crystal & space group & case & method & remark & result & experiment \\
\hline
ordered Sc$_{0.5}$Al$_{0.5}$BN$_{2}$ & P3m1 & - & PET-OMat-S (machine-learned potential) & - & lowest optical phonon at the zone centre (negative if imaginary) -122.7 cm⁻¹ & - \\
PdPtNi$_{6}$ & Pmm2 & - & PBEsol & - & formation energy 0.01 eV/atom & - \\
Si$_{3}$CGe$_{2}$ & P3m1 & - & LDA & - & density of states within about 0.2 eV of the Fermi level 0.140 states/eV per atom & - \\
LaB$_{2}$ & P6/mmm & (11-20) biaxial strain, ε = +1.5% & PBEsol & - & strain normal to the (11-20) plane -1.719 % & - \\
HfGeO$_{4}$ & P-4m2 & pressure: 16 GPa & PBE & - & mean electron effective mass 0.27 m_e & - \\
ordered Si$_{0.5}$Ge$_{0.5}$ & P6$_{3}$/mmc & - & PBEsol & - & mean Fermi velocity 11.69 10⁵ m/s; energy relative to the I-4m2 structure 51.62 meV/atom & - \\
β-Y2Si2O7 & C2/m & +1.5% uniaxial strain along [010], other dimensions held & PBE & without LO-TO splitting & highest zone-center phonon frequency 1041 cm-1 & - \\
Sc2Ni2N3Cl3 & P-6m2 & - & PBE & - & largest spin moment on one atom 1.064 μB & - \\
Ca2F3Cl & R3m & - & PBEsol & - & shear modulus (Hill average) 23.62 GPa; Young's modulus (Hill average) 61.38 GPa; elastic constant C11 99.55 GPa; elastic constant C12 36.90 GPa; elastic constant C13 32.11 GPa & - \\
SiS2 & P3221 & - & LDA & - & bulk modulus 41 GPa & - \\
VS$_{2}$ & - & 2D form, +1.2% equibiaxial in-plane strain & MACE-MPA-0 (machine-learned potential) & - & energy relative to the unstrained cell 2.225 meV/atom; mean in-plane stress, positive in tension 0.985 N/m & - \\
antifluorite Mg2Ge & Fm-3m & - & LDA & - & formation energy -0.26 eV/atom & formation enthalpy -114 kJ/mol \\
BeZn$_{2}$ & Amm2 & (100) biaxial strain, ε = +1% & PBE & - & longest distance from Zn to its first shell of neighbours 2.929 Å; strain normal to the (100) plane -0.613 % & - \\
ThGeO4 & I41/amd & -1% uniaxial strain along [100] & r²SCAN & without LO-TO splitting & highest zone-center phonon frequency 834 cm-1 & - \\
TiGeSi$_{2}$O$_{8}$ & Immm & ε$_{biax}$ = +2% in the (100) plane, all other strains zero & PBEsol & - & hole mass (harmonic mean over directions) 1.633 m_e; energy relative to the unstrained cell 10.93 meV/atom; mean in-plane stress, positive in tension 9.418 GPa & - \\
Ta$_{4}$C$_{3}$N & Fmm2 & sheared by +2.25% between the [100] and [010] axes & PBEsol & - & mean distance to the nearest neighbour 2.215 Å; shortest distance from N to its first shell of neighbours 2.216 Å; longest distance from N to its first shell of neighbours 2.267 Å & - \\
ordered InP$_{0.8}$As$_{0.2}$ & R3m & (0001) biaxial strain, ε = +3% & PBE+D3 & - & energy relative to the unstrained cell 17.66 meV/atom; mean in-plane stress, positive in tension 3.376 GPa & - \\
GaAlO$_{3}$ & R3c & pressure: 10 GPa & HSE06@PBE & - & theoretical smallest direct gap 6.248 eV & GaAlO3 (alloy, R-3c): band gap 6.45 eV (film, XPS energy-loss onset) \\
ZrPdSi2 & Pmc21 & - & PET-OMat-S (machine-learned potential) & - & lowest optical phonon at the zone centre (negative if imaginary) 70.29 cm⁻¹ & - \\
Nb$_{2}$ZrC$_{3}$ & P-3m1 & - & PBE & - & density of states within about 0.2 eV of the Fermi level 0.316 states/eV per atom & - \\
YCu$_{4}$Al$_{8}$ & I4/mmm & ε_[110] = -1.5%, uniaxial & PBE & - & lattice constant a 8.779 Å; lattice constant c 5.171 Å; density 4.658 g/cm³; mean distance to the nearest neighbour 2.631 Å; shortest distance from Al to its first shell of neighbours 2.555 Å; longest distance from Al to its first shell of neighbours 3.207 Å & unstrained YCu4Al8 (Mn12Th type, I4/mmm): a = 8.748, c = 5.146 Å \\
TiP & Fm-3m & - & r²SCAN & - & density of states within about 0.2 eV of the Fermi level 0.632 states/eV per atom; mean Fermi velocity 5.345 10⁵ m/s; shear modulus (Hill average) 91.11 GPa; Young's modulus (Hill average) 225.4 GPa; elastic constant C11 336.9 GPa; elastic constant C12 45.63 GPa & - \\
MnFePd$_{3}$Ni$_{3}$ & Pmm2 & ε_[001] = +0.8%, uniaxial & PBEsol & - & density of states within about 0.2 eV of the Fermi level 0.720 states/eV per atom; spin polarisation near the Fermi level -37.65 %; largest spin moment on one atom 3.599 μB; energy relative to the unstrained cell 0.353 meV/atom; uniaxial stress, positive in tension 1.154 GPa & - \\
In$_{5}$GaSbBi$_{5}$ & Pmm2 & ε_[010] = +2%, uniaxial & PBE+D3(BJ) & - & volume 28.6 Å³/atom & - \\